A neutral Pd-on-As antisite in PdAs2 [Pa-3] (24-atom cell) was studied in DFT-LDA, where its density of electronic states g(E) within roughly 0.4 eV on either side of the Fermi level equals 0.283 states/eV per atom.
Within HSE06@PBE, a (010)-oriented monoclinic Ge1 S1 Sn1 Te1 surface [Cm, #8] (8.4 Å thin film) is found to have a computed E_g^dir of 1.473 eV.
Within optB88-vdW, orthorhombic hafnium titanium silicide (HfTiSi4) [Amm2, #38] (remark: doubtful: it includes the strain energy of another functional's geometry) is found to have a formation energy of -0.48 eV atom⁻¹.
Within DFT-LDA, a (11-20)-oriented surface of trigonal hafnium niobium nitride (HfNbN2) [P-3m1, #164] (6.0 Å thin film) is found to have a surface energy γ of 2.98 J m-2.
A (100)-oriented surface of tetragonal hafnium oxide (HfO2) [P4_2/nmc, #137] (10.8 Å thin film) was studied in GGA-PBE, where its valence band maximum below the vacuum level equals 5.86 eV.
Within rev-vdW-DF2, Sb substituting for Ta in TaMoSe4 [P-6m2] (1 in 4) is found to have a density of electronic states g(E) within roughly 0.4 eV on either side of the Fermi level of 0.263 states/eV per atom.
Ge was studied in GFN1-xTB (tight binding), where its cell volume per atom equals 24.4 Å3/atom. In experiments on it, the volume is 22.63 Å³/atom (diffraction).
Within PET-OMat-S (machine-learned potential), Ni2GeSi [Pmn21] (remark: without LO-TO splitting) is found to have a highest phonon wavenumber at q = 0 (without LO–TO splitting) of 383 cm^-1.
cubic titanium vanadium cobalt nitride (TiVCo6N2) [Fm-3m, #225] was studied in GGA-PBEsol, where its cell volume per atom equals 10.2 Å3/atom.
Within r2SCAN meta-GGA, a (11-20)-oriented rhombohedral C1 Hf1 N1 Zr1 surface [R3m, #160] (4.9 Å thin film) (remark: doubtful: it includes the strain energy of another functional's geometry) is found to have a surface energy γ of 3.46 J m-2.
Within GGA-PBEsol, tetragonal Pb2 S1 Se1 [P4/mmm, #123] is found to have a max. Γ phonon freq. (computed cell) of 105.1 cm^-1 and a ΔH_mix relative to PbS (Fm-3m) and PbSe (Fm-3m) of 13.21 meV per atom.
Within GGA-PBEsol, orthorhombic gallium aluminum nitride (GaAlN2) [Pmn2_1, #31] is found to have a computed bandgap of 2.90 eV.